Simulation summary

| Crystal | Symmetry | Case | Method | Result | expt. |
|---|---|---|---|---|---|
| orthorhombic NiCuO2 | #63 | - | r2SCAN+U | shear modulus 66 GPa; Young's modulus 177 GPa | - |
| rhombohedral TiC6 | #166 | (10-17) slab | r²SCAN | surface energy 0.5 J/m2 | - |
| monoclinic Mo2YN3 | #10 | - | r²SCAN | volume 13 Å³/atom | - |
| Y2AgIn2 | Pmc21 | - | r²SCAN | energy of formation -0.5 eV/atom | - |
| tetragonal Si13CO28 | #82 | - | PBE0 | calculated band gap 8.4 eV | - |
| luzonite-type In0.25Ga0.75P | #215 | - | r²SCAN | volume 22 Å³/atom | - |
| orthorhombic NiCu2O3 | #59 | - | r2SCAN+U | calculated least direct gap 1.90 eV | - |
| rhombohedral NiAgO3 | #148 | (01-15) slab | r²SCAN | surface energy 0.9 J/m2 | - |
| Al3C2 | P-3m1 | - | r²SCAN | density 2.92 g/cm³; energy above competing phases 36 meV/atom; cohesive energy 5.37 eV/atom; states at Fermi level 0.04 per eV per atom | - |
| cubic PbW3 | #223 | - | r²SCAN | density 18.25 g/cm³; energy above competing phases 826 meV/atom; cohesive energy 5.85 eV/atom; states at Fermi level 0.55 per eV per atom | - |
| orthorhombic AlSi2C2N | #36 | - | r2SCAN+rVV10 | shear modulus 172 GPa; Young's modulus 411 GPa | - |
| monoclinic MoAg2K8S8 | #13 | (010) slab | r²SCAN | surface energy 0.1 J/m2 | - |
| orthorhombic Ga2Mn3Si4 | #63 | - | r²SCAN | shear modulus 111 GPa; Young's modulus 257 GPa | - |
| Ti4O7 | P1 | - | r2SCAN+U | net moment 0.0 μB/atom | - |
| triclinic ordered Sn0.25Ge0.25Si0.5 | #2 | ISPIN = 1 | r²SCAN | volume 24 Å³/atom | - |
| Cs2MnI4 | P21/m | - | r2SCAN+U+rVV10 | density 4.23 g/cm³; energy above competing phases 5 meV/atom | - |
| tetragonal Al17BeFe9 | #107 | - | r²SCAN | bulk modulus 125 GPa | - |
| monoclinic BaSbAs2 | #12 | - | r2SCAN+rVV10 | net moment 0.0 μB/atom | - |
| rhombohedral Al3MnC3 | #160 | - | r²SCAN | energy of formation 0.0 eV/atom | - |
| orthorhombic Co3LaSr2O8 | #57 | - | r2SCAN+U | volume 12 Å³/atom | - |
| Fe2ZrS7 | Pm | - | r2SCAN+rVV10 | density 4.48 g/cm³; energy above competing phases 174 meV/atom; cohesive energy 4.48 eV/atom | - |
| triclinic NiBi2SiS6 | #2 | - | r2SCAN+rVV10 | calculated band gap 0.9 eV | - |
| perovskite dysprosium orthoferrite | - | - | r²SCAN | volume 11 Å³/atom | volume = 11.31 Å³/atom (293 K, diffraction) |
| tetragonal cobalt(II) bromide | #122 | - | r2SCAN+rVV10 | calculated band gap 1.8 eV | CoBr2 (P-3m1): band gap = 3.0 eV (film, 1 layer, scanning tunnelling spectroscopy) |